Computed values

revPBE predicts that Ta3In [Fm-3m] has a DOS within ~0.4 eV of EF of 0.784 states/eV per atom.

vdW-DF-C09 predicts that tetragonal PbO has a mean atomic volume of 20.0 A^3/atom. In the lab, it shows a volume of 19.67 Å³/atom (182 K, diffraction).

AM05 predicts that neutral antisite Zn on the Hg sublattice (site 4 of 4) in HgZnSSe [P3m1] (48-atom cell, chemical potentials of the pure elements) (remark: doubtful: it includes the strain energy of another functional's geometry) has a defect formation enthalpy ΔHf of -0.98 eV.

PBE0@PBE predicts that the (100) surface of BaZrO3 [I4/mcm] (6.0 Å film) has a computed smallest direct gap of 5.675 eV. When bulk BaZrO3 (cubic perovskite, Pm-3m) is measured, the smallest direct gap is 4.89 eV (UV-visible transmittance).

r2SCAN meta-GGA predicts that Ta4Nb2C3 [Cm] has a mean atomic volume of 13.9 A^3/atom.

GGA-PBE predicts that the (100) Ti2Mo2CN surface [I-4m2] (d_slab = 8.5 Å) has a DOS within ~0.2 eV of EF of 0.754 states/eV per atom.

GGA-PBE predicts that the (001) W2MoSi6 surface [C222] (d_slab = 13.3 Å) has a work function of 4.26 eV.

PBE+D3(BJ) predicts that Sb2InP3 [P-6m2] (remark: doubtful) has a DOS within ~0.2 eV of EF of 0.341 states/eV per atom.

GGA-PBE predicts that CsRbH2 [P4/mmm] (remark: doubtful: it includes the strain energy of another functional's geometry) has a mixing enthalpy with respect to Fm-3m CsH and Fm-3m RbH of 10.61 meV/atom.

HSE06@PBE predicts that the (110) zinc-blende HfC surface [F-43m] (d_slab = 7.1 Å) has a computed electronic band gap of 1.03 eV.

r2SCAN meta-GGA gives a neutral W vacancy (site 3 of 4) in TiW7 [P2/m] (supercell of 32 atoms) a DOS within ~0.4 eV of EF of 0.616 states/eV per atom.

HSE06 hybrid DFT predicts that the (110) InSb surface (d_slab = 6.8 Å) has an electron affinity χ of 4.30 eV. In experiments on it, the electron affinity is 4.59 eV (single crystal, (110) face, photoelectric threshold minus gap).